MACE-MPA-0+D3(BJ) (machine-learned potential) run on K2HgTe2 (C2/m), (010) surface, 7.0 Å film finished: surface energy γ = 0.25 J/m^2
hybrid DFT (HSE06) run on (001) MnNi5Zn6 surface (Immm, #71), film thickness 11.3 Å finished: theoretical band gap = 0.00 eV
MGGAC run on MnB2 (P6/mmm), Br substituting for B, 1 in 16 finished: DOS within ~0.4 eV of E_F = 0.268 states/eV per atom, spin polarization around the Fermi energy = -1.20 %, net spin magnetic moment per cell = 0.284 μB, largest on-site spin moment = 3.557 μB
hybrid DFT (HSE06) run on (100) EuNiGe3 surface (I4mm, #107), film thickness 4.3 Å (remark: doubtful: it includes the strain energy of another functional's geometry) finished: surface energy γ = 0.90 J/m^2
hybrid DFT (HSE06) run on Sc3GeTe2 (C2/c), Sb substituting for Ge, 1 in 6 finished: DOS within ~0.4 eV of E_F = 0.350 states/eV per atom
DFT (r2SCAN) run on (100) WSi2C3 surface (I-4m2, #119), film thickness 4.7 Å finished: conduction band minimum below the vacuum level = 5.11 eV
SevenNet-0 (machine-learned potential) run on AgZnInSe3 (Cm) (remark: without LO-TO splitting) finished: ω_max(Γ) = 201 cm⁻¹
r2SCAN+rVV10 run on SnHfSe3 (P2_1/m, #11) finished: lattice parameter a = 7.395 Å, length of lattice vector b = 3.831 Å, c-axis length = 9.480 Å, density = 6.610 g/cc, average distance from each atom to its closest neighbor = 2.676 Å, β angle of the conventional unit cell = 92.19 degrees
DFT (r2SCAN) run on Ni3InSn2 (P6/mmm, #191), Mg(In), substituted fraction x = 1/6 finished: ΔE_sub = 0.05 eV
DD-RSH-CAM run on ordered Sn0.125Si0.375Ge0.5 (Fmm2, #42) finished: theoretical largest energy gap near the Fermi level = 0.854 eV, theoretical HOMO-LUMO energy gap ΔE_HL = 0.854 eV
DFT-PBEsol run on TiV2C2, slab cut parallel to the (11-20) plane, ~7 Å thick, indexed on the ordered crystal's axes, outermost Ti replaced by Cr finished: average distance from each atom to its closest neighbor = 1.956 Å, z_max − z_min of the atomic positions = 5.904 Å, d_NN between a substituted site and the rest of the film = 1.924 Å
DFT-PBEsol run on YScAuAg (F-43m, #216), neutral V(Sc), cell size N_atoms = 32 finished: DOS within ~0.4 eV of E_F = 0.785 states/eV per atom
HSEsol run on CaCl2-type platinum(IV) oxide, neutral V(O), cell size N_atoms = 24 finished: theoretical largest energy gap near the Fermi level = 1.212 eV, theoretical HOMO-LUMO energy gap ΔE_HL = 1.212 eV [lab value: PtO2 (P-3m1): band gap = 1.3 eV (film, optical)]
DFT-PBEsol run on BaSrBi2O5 (Pnma) finished: mean atomic volume = 20.1 A^3/atom
OFR2 run on Nb4C2SiGe (P-6m2, #187), P(C), substituted fraction x = 1/8 finished: DOS within ~0.4 eV of E_F = 0.386 states/eV per atom
HSE06+D3(BJ) run on Hf2Zr2S7Se (Cm, #8), two-dimensional (2D) nanosheet, 2 monolayers finished: conduction band minimum below the vacuum level = 5.04 eV
r2SCAN+SOC run on CuAu-type NbIr, Y(Nb), substituted fraction x = 1/16 (remark: doubtful) finished: ΔE_sub = 0.67 eV
r2SCAN+D3(BJ)-ATM run on (10-10) Sc2Zr3N4 surface (P-3m1, #164), film thickness 11.1 Å finished: DOS within ~0.2 eV of E_F = 0.441 states/eV per atom
r2SCAN+rVV10 run on MnGaGe (P4/nmm, #129), As(Ge), substituted fraction x = 1/8 (remark: doubtful: it includes the strain energy of another functional's geometry) finished: ΔE_sub = -0.16 eV
DFT-PBEsol run on (100) PbTe2 surface (I4/mcm, #140), film thickness 3.4 Å finished: workfunction = 4.81 eV
HISS run on WTi3O8 (Pmm2, #25), neutral V(O) (site 4 of 6), cell size N_atoms = 24 finished: net spin magnetic moment per cell = 0.000 μB, largest on-site spin moment = 0.405 μB
DFT-PBEsol run on (010) thallium manganese chloride surface (Pnma, #62), film thickness 3.8 Å finished: total magnetic moment per atom = 1.00 Bohr magnetons per atom
hybrid DFT (HSE06) run on (110) K2PuCl6 surface (C2/m, #12), film thickness 11.7 Å finished: conduction band minimum below the vacuum level = 4.93 eV
hybrid DFT (HSE06) run on Sr5Au2Ga (Fmmm, #69), neutral V(Sr) (4-fold site), cell size N_atoms = 32 finished: DOS within ~0.4 eV of E_F = 0.585 states/eV per atom